At the r²SCAN+rVV10 level, K7Si3C32F21 (P1) shows a V/N of 13.3 Å^3/atom.
According to r²SCAN+rVV10, CsSi2O3N (P6322) has a theoretical smallest direct gap of 4.32 eV.
According to r2SCAN meta-GGA, CoNbAs (Pnma) has a max. atomic moment of 0.84 μB, a magnetic polarization J of 0.23 T, a Fermi-level spin polarization magnitude of 6 % and a min(E_non-FM) − E_FM of 23 meV per magnetic atom.
At the r²SCANh level, Y3NaSiS7 (P63) shows a theoretical energy gap of 3.18 eV.
At the r2SCAN meta-GGA level, Li4Mn5O9 (P1) shows a max. atomic moment of 3.79 μB, a magnetic polarization J of 1.49 T, a Fermi-level spin polarization magnitude of 100 % and a min(E_non-FM) − E_FM of 11 meV per magnetic atom.
At the r2SCAN meta-GGA level, Rh6WMg (Fm-3m) shows a mass per unit volume of 12.18 g cm⁻³, a ΔE vs. competing phases of 3 meV per atom, an atomization energy per atom of 5.56 eV atom⁻¹ and an electronic DOS g(E_F) of 0.62 per eV per atom.
According to r2SCAN meta-GGA, BeRu2Nb (110) (Fm-3m) has a surface energy σ of 2.52 J/m2.
At the r²SCAN+rVV10 level, AlGa2Te3 (C2/m) shows a V/N of 30.9 Å^3/atom.
According to an optimally tuned hybrid with spin-orbit coupling, AlIn3N4 (Pmn21) has a theoretical energy gap of 1.72 eV.
At the HSE06+D3 level, Cs5O2F5 (C2/m) shows a max. atomic moment of 0.55 μB, a magnetic polarization J of 0.07 T and a min(E_non-FM) − E_FM of 0.0 meV per magnetic atom.
According to DFT (PBE), PtTa4B2 (Cmmm) has a magnetic moment per atom of 0.00 μB per atom.
At the r2SCAN meta-GGA level, WMoRu2 (Pmm2) shows an E_form of 0.15 eV atom⁻¹.
At the r²SCAN+U level, MoBe2I2Cl5 (Pc) shows a V/N of 30.2 Å^3/atom.
According to r2SCAN meta-GGA, RhZr2 (I4/mcm) (element: H) has a mean binding energy of the H atoms taken up on filling of 0.74 eV.
According to r2SCAN meta-GGA, TmNaS2 (R-3m) has a mass per unit volume of 4.87 g cm⁻³ and a ΔE vs. competing phases of -175 meV per atom.
According to r2SCAN meta-GGA, CsTlF3 (Fm-3m) has a mass per unit volume of 5.96 g cm⁻³, a ΔE vs. competing phases of -15 meV per atom and an atomization energy per atom of 3.52 eV atom⁻¹.
According to r2SCAN meta-GGA, Rb2O (Cmcm) has a theoretical smallest direct gap of 2.11 eV.
According to r2SCAN meta-GGA, Re2Eu (P63/mmc) has a shear modulus μ of 30 GPa and an elastic modulus of 86 GPa.
At the r2SCAN meta-GGA level, CuNi5Co (Cm) shows a max. atomic moment of 2.05 μB, a magnetic polarization J of 0.84 T, a Fermi-level spin polarization magnitude of 71 % and a min(E_non-FM) − E_FM of 27 meV per magnetic atom.
According to r²SCAN+rVV10, Ag3NaTe (P-3) has a mass per unit volume of 6.57 g cm⁻³, a ΔE vs. competing phases of 113 meV per atom, an atomization energy per atom of 2.90 eV atom⁻¹ and an electronic DOS g(E_F) of 0.14 per eV per atom.
At the r2SCAN meta-GGA level, Mo2As3 (C2/m) shows an E_form of -0.30 eV atom⁻¹.
At the DFT (PBE) level, CaRbI3 (Pnma) shows an E_form of -1.60 eV atom⁻¹.
At the r²SCAN+rVV10 level, Ca3PCl3 (Pm-3m) shows a V/N of 25.8 Å^3/atom. Measurements on it find a volume of 26.22 Å³/atom (diffraction).
According to r²SCAN+U, Fe3F8 (C2/m) has a V/N of 12.7 Å^3/atom.